Formula, Symmetry, System, Functional, Volume [Å³/atom], measured
Hg₂Cd, "P6/mmm, #191", -, DFT (r2SCAN), 25.6, -
CaHg₂TiF₆, "Fm3̄m, #225", -, r2SCAN+rVV10, 15.8, -
epsilon-Fe2N-type W₂C, -, -, DFT (r2SCAN), 12.5, -
Y₂Hg₃Pb₃, "Pmmm, #47", -, DFT (r2SCAN), 25.8, -
CdReCO6, P-1, -, DFT (r2SCAN), 15.1, -
K₂MgRuH₆, "P3̄m1, #164", -, rev-vdW-DF2, 14.7, -
LuCuSi, P63mc, -, DFT (r2SCAN), 17.1, LuCuSi (P63/mmc): volume 17.33 Å³/atom (diffraction)
LiScSe2, R-3m, -, r2SCAN+rVV10, 20.3, -
Li₇Pb₂, "P3̄m1, #164", -, DFT (r2SCAN), 18.5, volume 18.66 Å³/atom (diffraction)
sofiite (Zn₂(SeO₃)Cl₂), -, -, r2SCAN+D4, 18.2, volume 18.69 Å³/atom (diffraction)
CsKSnF₄, "Pnma, #62", -, r2SCAN+rVV10, 20.6, -
RbCa(N₃)₂Br, "Cmmm, #65", -, DFT (r2SCAN), 24.8, -
Pd₃P₂S₈, "P3̄m1, #164", -, r2SCAN+rVV10, 22.9, volume 22.54 Å³/atom (diffraction)
Cu₂MgSiTe₄, "P4̄2m, #111", -, r2SCAN+rVV10, 27.4, -
Hg₃I, "I4₁/amd, #141", non-spin-polarized, r2SCAN+rVV10, 29.9, -
MgIr2Ga, Fm-3m, -, DFT (r2SCAN), 14.1, -